First-principles data

Task: estimate the GW (G0W0@PBEsol) result for MgCN₂ [P6₃/mmc, #194] (shear strain of +6.75% between the [1-100] and [0001] directions).
Answer: computed smallest direct gap 6.302 eV

Task: estimate the PBEsol result for Ru3Rh2Pt [P3m1].
Answer: formation energy 0.04 eV per atom

Task: estimate the OFR2 result for LuZr₃N₄ [Pm-3m, #221].
Answer: volume 12.1 Å³ per atom

Task: estimate the PET-OMat-S (machine-learned potential) result for Ca₂PdRh [Fm-3m, #225].
Answer: bulk modulus 61 GPa

Q: What does r2SCAN give for rhombohedral In₂O₃ (biaxial ε_∥ = +0.75%, (11-20) plane)?
A: The computed band gap is 1.75 eV.
As measured, unstrained In2O3 (corundum type, R-3c) has a band gap of 3.0 eV (approximate).

Q: What does optPBE-vdW give for Sc₂C [P-3m1, #164] (remark: without LO-TO splitting)?
A: The highest zone-center phonon is 453 cm⁻¹.

Q: What does mBEEF give for Ti2Te [P63/mmc]?
A: The density of states within about 0.2 eV of the Fermi level is 0.711 states/eV per atom.

Task: estimate the r2SCAN result for ordered Mg₀.₇₅Zn₀.₂₅O [C2/m, #12] (under 3 GPa).
Answer: mean lattice thermal conductivity at 300 K 17.33 W/(m K) and mean lattice thermal conductivity at 300 K with a single isotope of each element 18.22 W/(m K)

Task: estimate the HSE06 result for VPt₃Zn₂ [P4/mmm, #123].
Answer: computed band gap 0.00 eV

Task: estimate the PBEsol+DMFT result for TiPd5Sb [P4/mmm].
Answer: largest lasting moment of a d shell in the paramagnet 0.209 μB, largest instantaneous moment of a d shell 1.591 μB and mass enhancement of the quasiparticles 1.149

Task: estimate the PBEsol result for Ga3AlPN3 [Pm].
Answer: volume 13.0 Å³ per atom

Task: estimate the LDA result for NbIO₄F₂ [P1, #1] (remark: doubtful: it includes the strain energy of another functional's geometry).
Answer: energy of mixing from IO2F and NbO2F in the Cc structure -3.103 meV/atom

Task: estimate the HSE06 result for MgYPd₄ [F-43m, #216].
Answer: computed band gap 0.00 eV

Q: What does PBE0 give for InAl₂As₃ [Imm2, #44]?
A: The computed band gap is 2.50 eV.

Q: What does HSE06 give for IrSnTe₄ [C2/m, #12]?
A: The computed band gap is 0.00 eV.

Q: What does PBEsol give for Au₂CdSnS₃Se [Cm, #8] (remark: without LO-TO splitting)?
A: The highest zone-center phonon is 339 cm⁻¹.

Q: What does HSE06 give for BaMg4Ga2Si [P4/mmm]?
A: The volume is 24.1 Å³ per atom.

Q: What does BEEF-vdW give for HfSn₂Se₆ [R-3, #148] (uniaxial [11-20] strain of +2.4%)?
A: The energy relative to the unstrained cell is 3.578 meV/atom and the uniaxial stress, positive in tension is 1.604 GPa.

Q: What does r2SCAN give for SrMgGa₂Al [I-4m2, #119]?
A: The formation energy is -0.44 eV per atom.

Q: What does HSE06 give for CuAgZnGeS₄ [I-4, #82]?
A: The computed band gap is 1.58 eV.

Q: What does r2SCAN+D3(BJ) give for ZrPtSe₂Te₂ [P3m1, #156] (uniaxial [11-20] strain of -0.75%)?
A: The density of states within about 0.2 eV of the Fermi level is 0.172 states/eV per atom, the energy relative to the unstrained cell is 0.483 meV/atom and the uniaxial stress, positive in tension is -0.754 GPa.

Q: What does PBEsol give for MgNb2O6 [C2/m] (on the lattice of MgV2O6)?
A: The computed band gap is 3.85 eV.
When unstrained MgNb2O6 (Pbcn) is measured, the optical gap is 4.2 eV (single crystal, 15 K, optical absorption edge).

Q: What does LDA give for In₃AsS₂Se₄ [Cm, #8]?
A: The formation energy is -0.47 eV per atom.

Task: estimate the r2SCAN result for InGaB₂P₄ [Amm2, #38] (remark: without LO-TO splitting).
Answer: highest zone-center phonon 667 cm⁻¹